Computed values

Q: What does r2SCAN give for monoclinic Nb<sub>2</sub>MoSe<sub>8</sub> in C2/m?
A: The density is 4.662 g/cm^3, the mean NN distance is 2.430 Å, the a-axis length is 26.31 Å, the unit-cell edge length b is 4.918 Å, the lattice parameter c is 5.030 Å and the β (conventional cell) is 90.28 deg.

Q: What does PBEsol give for tetragonal TiAlCo<sub>2</sub> in P4/mmm?
A: The heat of formation is -0.6 eV per atom.
Experimentally, TiAlCo2 (Fm-3m) has a formation enthalpy of -220 kJ/mol (powder, 298 K, high-temperature direct synthesis calorimetry).

Q: What does optB86b-vdW give for orthorhombic TiNiCu<sub>4</sub>Al<sub>2</sub> in Pmmm?
A: The computed VBM–CBM gap is 0.0 eV.

Task: estimate the HSE12 result for ZnCN2 in R-3m.
Answer: computed VBM–CBM gap 3.8 eV
In experiments on ZnCN2 (I-42d), the band gap is 4.32 eV (indirect gap).

Task: estimate the optPBE-vdW result for monoclinic In<sub>2</sub>Al<sub>4</sub>N<sub>3</sub>Sb<sub>3</sub> in Cm (remark: doubtful: it includes the strain energy of another functional's geometry).
Answer: heat of formation -0.4 eV per atom

Task: estimate the LDA result for orthorhombic Ni<sub>2</sub>Cu<sub>7</sub>Sn<sub>3</sub> in Imm2.
Answer: density of electronic states g(E) within roughly 0.4 eV on either side of the Fermi level 0.363 states/eV per atom

Q: What does GW (G0W0 from r2SCAN) give for orthorhombic Ga<sub>4</sub>BPAs<sub>4</sub> in Imm2 (biaxial ε<sub>∥</sub> = +1%, (100) plane)?
A: The computed smallest direct gap is 0.881 eV.

Task: estimate the PBEsol result for orthorhombic MnBAsO in Pmc2<sub>1</sub> (at a pressure of 3 GPa).
Answer: a-axis length 2.914 Å, unit-cell edge length b 8.044 Å, lattice parameter c 4.312 Å, density 5.148 g/cm^3, mean NN distance 1.839 Å and minimum first-shell distance around B 1.375 Å